rev-vdW-DF2 predicts that In_Sn in Se4 Sn1 Ta1 in #10 (1 of 4 replaced) has a substitutional energy of -0.2 eV.

As measured, BaSnO3 (Pm-3m) has a volume of 13.87 Å³/atom (diffraction). MACE-MPA-0 (machine-learned potential) predicts that cubic BaSnO3 has an atomic volume of 15 Å^3/atom.

When bulk PbCl2 (orthorhombic, Pnma) is measured, the band gap is 4.86 eV (5 K, from n=1 and n=2 excitons, assumed hydrogenic, exciton series). HSE06@PBE predicts that the (100) surface plane of cotunnite (PbCl2) (film thickness 11.3 Å) has a calculated band-gap energy of 3.9 eV.

DFT (LDA) predicts that a sheet of Bi2Sb2Se3Te3 has an electron affinity (EA) of 5.2 eV.

DFT-PBEsol gives Ca3 F8 Mg1 in #221 a mean electronic dielectric constant ε_∞ of 2.299, a long-wavelength refractive index n_∞ averaged over polarisation directions of 1.516 and an extraordinary minus ordinary refractive index of 0.000.

DFT-PBE predicts that Ti_Ga (site 1 of 2) in defect chalcopyrite HgGa2Se4 in #82 (25% Ti substitution) has a net spin magnetisation per cell of 0.958 Bohr magnetons and a maximum spin magnetic moment on a single atom of 0.602 Bohr magnetons.

DFT-PBE gives the (110) surface plane of CsCl-type MgRh (film thickness 6.5 Å) a calculated band-gap energy of 0.0 eV.

MS2 gives neutral H_i in Co6 Ta1 Ti1 in #123 (relative to the pure elements, supercell of 32 atoms) (remark: doubtful: it includes the strain energy of another functional's geometry) an energy of formation of 0.0 eV.

DFT-PBEsol predicts that the (11-20) surface plane of 2H delafossite CuAlO2 (film thickness 4.3 Å) has a surface energy per unit area of 1.6 J/m².

DFT-PBE gives the (11-20) surface plane of Bi2 Si1 Zn1 in #160 (film thickness 4.5 Å) an electron affinity (EA) of 4.1 eV.

AM05 gives neutral V_Ge in Ge1 Si2 Sn1 in #115 (relative to the pure elements, supercell of 32 atoms) (remark: doubtful: it includes the strain energy of another functional's geometry) an energy of formation of 3.3 eV.

PBE+D3(BJ) gives the (11-20) surface plane of Mg1 Se2 Zn1 in #156 (film thickness 6.2 Å) an E_vac − E_VBM of 6.0 eV.

DFT (r2SCAN) gives neutral V_Sn in Ge2 Si1 Sn1 in #156 (36-atom supercell) a density of states N(E) averaged over approximately E_F ± 0.4 eV of 0.184 states/eV per atom.

BLYP predicts that HfZrW2N4O4 in Cm (remark: doubtful: it includes the strain energy of another functional's geometry) has a ΔE_mix vs. C2/m ZrWN2O2 and C2/m HfWN2O2 of 0.355 meV/atom.

r2SCAN+D3(BJ) predicts that a sheet of Br6 Pb1 Zr1 in #149 (1 layer thick) has a cleaving energy of 0.2 J/m².

As measured, bulk MgSe (zinc blende, F-43m) has a band gap of 4.05 eV (300 K). HSE06@PBE gives the (10-10) surface plane of wurtzite MgSe in #186 (film thickness 11.0 Å) a calculated lowest direct band-gap energy E_dir of 3.589 eV.

HSEsol gives VTaTe4 in P2/m a net magnetic moment μ of 0.3 μ_B/atom.

DFT-PBE predicts that Zn_Mn in As1 Mn1 Na1 in #129 (1 of 8 replaced) has a cell length a of 4.122 Å, a cell parameter along the c axis of 7.106 Å, a ⟨d_NN⟩ (dopant site, 4-fold coordination) of 2.585 Å and a relative variation of the volume per atom of 0.693 %.

Measurements on PbSe (Fm-3m) find a = 6.147 Å (300 K) and a density of 8.1 g/cm³ (clausthalite, 288 K). DFT-PBE gives rock-salt PbSe in #225 a cell length a of 6.222 Å, a density of 7.893 g/cm3, a mean nearest-neighbour distance of 3.111 Å and an average distance d_avg from Se to the 6 nearest atoms of 3.111 Å.

hybrid DFT (HSE06) predicts that the (11-20) surface plane of B2 N1 P1 in #160 (film thickness 8.7 Å) has a calculated band-gap energy of 1.1 eV.

DFT-PBEsol gives the (001) surface of HfCuGe in I4/mmm (20.0 Å film) a work function φ of 3.5 eV.

When bulk CaF2 (Fm-3m) is measured, the band gap is 12.6 eV. DFT-PBEsol predicts that the (111) surface plane of fluorite CaF2 (film thickness 12.5 Å) has a calculated band-gap energy of 6.8 eV.

PBE+D3(BJ) predicts that Bi_W (next to 3 S and 3 Se) in S1 Se3 W2 in #156 (1 of 8 replaced) has a substitutional energy of 5.1 eV.

PET-OMat-S (machine-learned potential) gives Ti_Mn in AlB2-type MnB2 (1 of 8 replaced) a substitutional energy of -1.9 eV.

PBE+D3(BJ) gives Bi_Te in In4 S2 Se1 Te1 in #156 (at a (0001) biaxial strain of -1.5% (ordered structure's axes), site fraction 1/4) a cell length a of 3.976 Å, a cell parameter along the c axis of 16.86 Å, a ⟨d_NN⟩ (dopant site, 3-fold coordination) of 2.922 Å and a relative variation of the volume per atom of 0.761 %.

DFT (r2SCAN) predicts that Al1 C1 Hf1 Nb1 in #164 has a density of states N(E) averaged over approximately E_F ± 0.4 eV of 0.327 states/eV per atom.

DFT-PBE predicts that Cd1 Mg3 O4 in #8 has a cell length a of 12.22 Å, a lattice constant b of 3.373 Å, a cell parameter along the c axis of 5.872 Å, a density of 3.887 g/cm3, a mean nearest-neighbour distance of 2.016 Å and a β (conventional cell) of 118.4 °.

DFT (LDA) gives Cd1 Hg1 Te2 in #156 a calculated E_gap (HOMO-LUMO) of 0.056 eV.

DFT-PBEsol gives the (110) surface of chalcopyrite AgGaS2 in I-42d (12.0 Å film) an E_vac − E_VBM of 6.0 eV.

DFT-PBE gives neutral V_Ti in Mo1 N1 Ti1 in #156 (27-atom supercell) a density of states N(E) averaged over approximately E_F ± 0.4 eV of 0.535 states/eV per atom.

When bulk SiO2 (P42/mnm) is measured, the optical gap is 8.75 eV (single crystal, 290 K, optical absorption threshold). SCAN predicts that the (0001) surface plane of α-quartz SiO2 in #152 (film thickness 16.4 Å) has a calculated lowest direct band-gap energy E_dir of 4.399 eV.

DFT (r2SCAN) gives the (111) surface plane of Cu2 Ni1 in #225 (film thickness 15.9 Å) a calculated band-gap energy of 0.0 eV.